Formula; Space group; Functional; Lattice constant a [Å]; Lattice constant c [Å]; Density [g/cm³]; Mean distance to the nearest neighbour [Å]; experiment
pilsenite (Bi4Te3); R-3m; r2SCAN; 4.468; 43.71; 8.033; 3.103; a = 4.447 Å (powder XRD), density 8.45 g/cm³ (pilsenite)